Calculated properties

With r2SCAN, we obtain for SnCdCuCs4As (space group Pmma) a calculated density of 4.54 g/cm³, an E_compound − E_competing phases of 35 meV/atom and a cohesive energy per atom of 2.06 eV atom⁻¹.

With r2SCAN, we obtain for Ag9Ba (space group P-31m) a mean atomic volume of 22.6 Å^3/atom.

Calculations on a (10-11)-oriented surface of GaInPtSr2As3 (space group P3m1) with r2SCAN yield a surface energy of 0.80 J m-2.

Calculations on ReTa3 (space group P4/mmm) with r2SCAN yield a net magnetic moment μ of 0.00 μB/atom.

With HSE06, on the structure from r2SCAN+rVV10, we obtain for selenium dioxide (space group P4_12_12) a high-frequency dielectric constant (HSE06) of 4.44.

With r2SCAN with the gap of HSE06, with independent particles, we obtain for GaKSe2 (space group C2/c) (gap: HSE06, wavelength: 193, period: 100, width: 30, height: 150) a n_film(193 nm) of 2.52 and a thin-film extinction coefficient (k) at λ = 193 nm of 1.43.

Calculations on monoclinic lanthanum vanadate with a photodiode's simulation (drift-diffusion, with HSE06's gap and AMSET on r2SCAN's bands) yield a PD bandwidth of 0.14 GHz, a bandwidth-efficiency product of 0.14 GHz, a saturation current density J_sat of 18.9 A/cm² and a quantum efficiency at a wavelength of 193 nm of 100 %.

With r2SCAN+rVV10, we obtain for PdSr2Ba6 (space group Fm-3m) a calculated density of 3.58 g/cm³, a cohesive energy per atom of 2.55 eV atom⁻¹ and a DOS(E_F) of 0.895 per eV per atom.

Calculations on RuCu2Al4 (space group R-3m) with PBEsol yield a net magnetic moment μ of 0.00 μB/atom.

Measurements on BaTi6O13 (P-1) find a volume of 11.44 Å³/atom (diffraction). With r2SCANh, we obtain for barium hexatitanate (space group C2/m) a mean atomic volume of 13.0 Å^3/atom.

Calculations on Hf3Ru3As2P (space group P-62m) (spin-orbit: if heavy) with Eliashberg theory (on r2SCAN's linear response, with PBEsol's spin-orbit correction) yield a r2SCAN superconducting coherence length in the clean limit, including any spin-orbit correction of 6 nm, a relative width of the superconducting gap distribution on the Fermi surface in r2SCAN, with any spin-orbit coupling correction of 35 % and a λ_ep⟨(ħω)²⟩ in r²SCAN, including any correction for spin–orbit coupling of 352 meV².

With r2SCAN+rVV10, we obtain for NbNaTe2 (space group P6_3/mmc) a net magnetic moment μ of 0.00 μB/atom.

Experiment gives FeNbO4 (P2/c) a volume of 10.82 Å³/atom (diffraction). Calculations on iron(III) niobate (space group P-42_1m) with r2SCAN+U yield a mean atomic volume of 11.1 Å^3/atom.

Calculations on Ta3Be2GaC (space group F-43m) with r2SCAN yield a mean atomic volume of 13.2 Å^3/atom.

With r2SCAN, we obtain for PbZn6Nd2Ge2 (space group Amm2) a K_0 of 78 GPa.

Calculations on Au2Ag2SiSe4 (space group I222) with HSE06 yield a calculated E_g^dir of 1.88 eV.